DFT results

Crystal	System	Theory	Remark	top zone-centre optical mode [cm⁻¹]	experiment
γ-Ni₂SiO₄	(111) plane strained biaxially by -1.5%	r2SCAN	without LO-TO splitting	853	unstrained Ni2SiO4 (Fd-3m): highest zone-centre phonon = 848 cm⁻¹ (Raman)